DFT results

With DFT-PBEsol, we obtain for a (001) film of FeB (about 8 Å thick, with Co for the outermost Fe) a density of states within about 0.2 eV of the Fermi energy of 0.710 states/eV per atom, a degree of spin polarisation around E_F of -51.26 % and a highest spin moment of any atom of 1.744 Bohr magnetons.
With DFT-r2SCAN, we obtain for P_Se in NaCl-type yttrium monoselenide (6.25% P) a lattice parameter a of 5.757 Å, an average of the 6 shortest interatomic distances from the doping site of 2.738 Å and a per-atom volume change ΔV/V_0 of -0.107 %.
Calculations on the Co3Al8 (100) surface (space group C2/m) (8.0 Å film) with DFT-r2SCAN yield a density of states within about 0.2 eV of the Fermi energy of 0.398 states/eV per atom.
With DFT-PBEsol, we obtain for Cd_Mg in Ba2MgInGe2 (space group Pmm2) (1 in 4) a density of states within about 0.4 eV of the Fermi energy of 0.475 states/eV per atom.
With PET-OMat-S (machine-learned potential), we obtain for Ru2CuAl (space group Pmn21) a bulk modulus K of 206 GPa.
Calculations on the L10 AuCu (110) surface (16.0 Å film) with DFT-PBEsol yield a density of states within about 0.2 eV of the Fermi energy of 0.318 states/eV per atom.
Calculations on CaZn5 (space group P6/mmm) with DFT-r2SCAN (remark: doubtful) yield a density of states within about 0.4 eV of the Fermi energy of 0.311 states/eV per atom.
With DFT-PBEsol, we obtain for a neutral Si vacancy (site 3 of 5) in GeSi5 (space group P2/m) (24-atom cell, Si-rich) (remark: doubtful: it includes the strain energy of another functional's geometry) a defect formation enthalpy ΔH_f of 3.01 eV.
Calculations on neutral Vac_O (next to 6 Ba) in Ba3SrO4 (space group Pm-3m) (32-atom cell) with DFT-PBE yield an average outward displacement of the defect's nearest neighbors of 0.096 Å and a largest displacement of a host atom of 0.096 Å.
With vdW-DF-C09, we obtain for the A-type lutetium oxide (10-11) surface (8.1 Å film) an ionization potential of 5.51 eV.
With GLLB-SC, we obtain for the Cd3SSeTe (010) surface (space group Imm2) (11.1 Å film) a calculated band-gap energy of 2.02 eV.
Calculations on the (0001) surface of Ru3Ga (space group P63/mmc) (6.5 Å film) with BLYP yield a density of states within about 0.2 eV of the Fermi energy of 1.268 states/eV per atom, a degree of spin polarisation around E_F of -14.85 % and a highest spin moment of any atom of 0.250 Bohr magnetons.
With MS2, we obtain for the rock-salt cesium chloride (110) surface (14.6 Å film) an ionization potential of 5.69 eV. Experiment gives CsCl (Pm-3m) an ionisation energy of 7.71 eV (photoelectric threshold).
Calculations on a (001) film of nickel monosilicide (about 11 Å thick, with Al for the outermost Si) with DFT-PBE yield a calculated band-gap energy of 0.00 eV.
Calculations on a sheet of boron phosphide (space group P63/mmc) (1 layer) with DFT-HSE06 yield a calculated band-gap energy of 1.38 eV. When bulk BP (F-43m) is measured, the band gap is 2.0 eV (300 K).
Calculations on a neutral Hf vacancy (site 1 of 2) in Hf2MoWO10 (space group Cm) (28-atom cell) with DFT-PBEsol yield an average outward displacement of the defect's nearest neighbors of 0.283 Å and a largest displacement of a host atom of 1.166 Å.